Calculated properties

r2SCAN run on ε-hafnium(II) hydride (I4/mmm), -0.8% biaxial strain in the (001) plane finished: volume = 8.6 Å³ per atom; vs experiment: unstrained HfH2 (I4/mmm): volume 8.77 Å³/atom (diffraction)
LDA run on 6H-SiC (P63mc), started as P63mc (form 2) finished: volume = 10.2 Å³ per atom; vs experiment: volume 10.36 Å³/atom (6-layer polytype, diffraction)
PBEsol run on tetragonal ordered Ge0.5Si0.5C (P-4m2) finished: volume = 11.1 Å³ per atom
PET-OMat-S (machine-learned potential) run on rhombohedral sodium azide (R-3m) finished: volume = 15.2 Å³ per atom
LDA run on hexagonal close-packed lutecium finished: volume = 26.0 Å³ per atom; vs experiment: volume 29.69 Å³/atom (diffraction)
r2SCAN run on hcp rhenium, at 2.5 GPa finished: volume = 14.6 Å³ per atom; vs experiment: Re (P63/mmc) at ambient pressure: volume 14.71 Å³/atom (diffraction)
SevenNet-l3i5 (machine-learned potential) run on NaHgF2 (R-3m) (remark: doubtful: it relaxed to a cell whose proportions differ from the given one's by over 8%) finished: volume = 17.1 Å³ per atom
PET-OMAD-S (machine-learned potential) run on tetragonal ditantalum silicide (I4/mcm), at 16 GPa finished: volume = 14.7 Å³ per atom
PBE run on chalcopyrite CuInS2 (I-42d) finished: volume = 21.7 Å³ per atom; vs experiment: volume 21.22 Å³/atom (diffraction)
PET-OMAD-S (machine-learned potential) run on tetragonal B2 C2 Sc1 (P4/mbm) finished: volume = 8.9 Å³ per atom
PET-OMAD-S (machine-learned potential) run on tetragonal Cu2 Ir1 Ta1 (P4/mmm) finished: volume = 13.7 Å³ per atom
PET-MAD-S 1.6 (machine-learned potential) run on anatase titania, +3% biaxial strain in the (110) plane finished: volume = 11.6 Å³ per atom; vs experiment: unstrained TiO2 (I41/amd): volume 11.36 Å³/atom (diffraction)